With DFT (r2SCAN), we obtain for LuOF (R-3m) a calculated energy gap of 5.73 eV. Calculations on PbSb2O6-type calcium metaantimonate (-4.5% biaxial strain in the (0001) plane) with HSE06@PBE yield a calculated energy gap of 5.39 eV. In the lab, unstrained CaSb2O6 (P-31m) shows a band gap of 5.0 eV (powder, optical). With HISS+SOC, we obtain for orthorhombic HfAg2Rb2S4 (C222, no. 21) a calculated energy gap of 3.20 eV. Calculations on hexagonal Nb3Ta4 (P6/mmm, no. 191) (-1.2% biaxial strain in the (0001) plane) with hybrid DFT (HSE06) yield a calculated energy gap of 0.00 eV.